Calculated properties

When hexagonal pentatitanium trisilicide is calculated with r²SCAN+D4, the enthalpy of formation is -0.82 eV atom⁻¹. Experiment gives it a formation enthalpy of -580 kJ/mol (Mn5Si3 type, 298 K).
When Li₂In₂SiSe₆ (Cc) is calculated with B3LYP, the calculated VBM–CBM gap is 2.74 eV. Experimentally, it has an optical gap of 2.54 eV (at an unstated temperature).
We ran optB88-vdW on SnGeS₃ (P2₁/c) and found that its mean atomic volume is 25.0 Å³/atom. In experiments on SnGeS3 (P21/c), the volume is 24.47 Å³/atom (diffraction).
When Cs2Sb (Pnma) is calculated with AM05 (remark: it relaxed far from the starting structure), the enthalpy of formation is -0.39 eV atom⁻¹.
When Rb₂CuCl₄ (rubidium tetrachlorocuprate(II)) (Cmce) is calculated with HSEsol, the a-axis length is 15.441 Å, the b-axis length is 7.116 Å and the c lattice constant is 7.116 Å. In experiments on it, a = 15.534, b = 7.197, c = 7.187 Å (diffraction, on the paper's own axes).
When α-sodium tetrathiophosphate is calculated with revPBE+D3, the a-axis length is 6.779 Å and the c lattice constant is 6.880 Å. In the lab, Na3PS4 (P-421c) shows a = 6.952, c = 7.076 Å (tetragonal).
When D0a NbNi₃ is calculated with optB86b-vdW, the a-axis length is 4.226 Å, the b-axis length is 5.079 Å and the c lattice constant is 4.523 Å. When it is measured, a = 4.25, b = 5.11, c = 4.54 Å (diffraction, on the paper's own axes).
We ran LDA on kyawthuite (bismuth antimonate) (remark: without LO-TO splitting) and found that its maximum zone-center phonon frequency (no LO-TO splitting) is 751 cm⁻¹. Experimentally, BiSbO4 (C2/c) has a highest zone-centre phonon of 783 cm⁻¹ (powder, Raman).
We ran r²SCAN0 on hexagonal InGaO3 (P63/mmc) and found that its a-axis length is 3.294 Å and its c lattice constant is 11.957 Å. In the lab, it shows a = 3.31, c = 12.039 Å (diffraction).
We ran r²SCAN0 on Na3MoO4Cl (P4/nmm) (on the r2SCAN structure) and found that its calculated minimum vertical gap between the valence and conduction bands is 7.00 eV.
When K₃Ta₂AsSe₁₁ (Cc) (after r2SCAN+rVV10 structural relaxation) is calculated with r²SCANh, the calculated VBM–CBM gap is 1.98 eV.
When K2WO4 (C2/m) is calculated with HSE06+D3, the enthalpy of formation is -2.21 eV atom⁻¹. When it is measured, the formation enthalpy is -1580 kJ/mol, or -2.339 eV/atom (monoclinic).
When ErCl3 (C2/m) is calculated with B3LYP (remark: it relaxed far from the starting structure), the mean atomic volume is 45.0 Å³/atom.
When MnSO4 (Cmcm) is calculated with HSE06+D3 (remark: D3 may have made this false), the a-axis length is 5.262 Å, the b-axis length is 7.999 Å and the c lattice constant is 6.750 Å. Experimentally, it has a = 5.267, b = 8.046, c = 6.848 Å (diffraction, on the paper's own axes).
We ran revTPSS on Cs₃Nb₂AsSe₁₁ (Cc) and found that its a-axis length is 15.312 Å, its b-axis length is 14.188 Å, its c lattice constant is 10.317 Å and its β angle is 96.61 degrees.
When B2 TiFe is calculated with vdW-DF2, the a-axis length is 3.003 Å. As measured, it has a = 2.976 Å (bcc).
We ran SCAN on Cs₂HgSn₃S₈ (P2₁2₁2₁) and found that its calculated minimum vertical gap between the valence and conduction bands is 2.08 eV. Experiment gives it a band gap of 2.72 eV (orthorhombic).
When CaGa₂O₄ (monocalcium gallate) (Pna2₁) is calculated with LDA, the mean atomic volume is 12.4 Å³/atom. Experimentally, CaGa2O4 (Pna21) has a volume of 12.69 Å³/atom (diffraction).
When NaClO3 (P213) is calculated with r2SCAN, the calculated minimum vertical gap between the valence and conduction bands is 6.26 eV.
We ran r²SCANh on cubic iron disulphide and found that its mean atomic volume is 13.2 Å³/atom. As measured, FeS2 (Pa-3) has a volume of 13.25 Å³/atom (diffraction).
We ran r²SCAN+rVV10 on Cs₂ZnGe₃Te₈ (P2₁2₁2₁) and found that its calculated VBM–CBM gap is 0.72 eV. Experimentally, it has a band gap of 1.07 eV (orthorhombic).
We ran PBE on EuIrGe₃ (I4mm) and found that its elastic constant C33 is 156 GPa, its elastic constant C44 is 36.9 GPa and its elastic constant C66 is 40.4 GPa.
We ran HSEsol on MnB₄ (manganese tetraboride) (P2₁/c) and found that its elastic constant C33 is 574 GPa, its elastic constant C44 is 272 GPa and its elastic constant C66 is 280 GPa.
We ran vdW-DF3-opt2 on SrSeO₄ (strontium selenate) (P2₁/c) and found that its a-axis length is 6.871 Å, its b-axis length is 7.352 Å, its c lattice constant is 8.665 Å and its β angle is 127.13 degrees. Experimentally, SrSeO4 (P21/c) has b = 7.34 Å (single crystal, single-crystal X-ray diffraction, on the paper's own axes).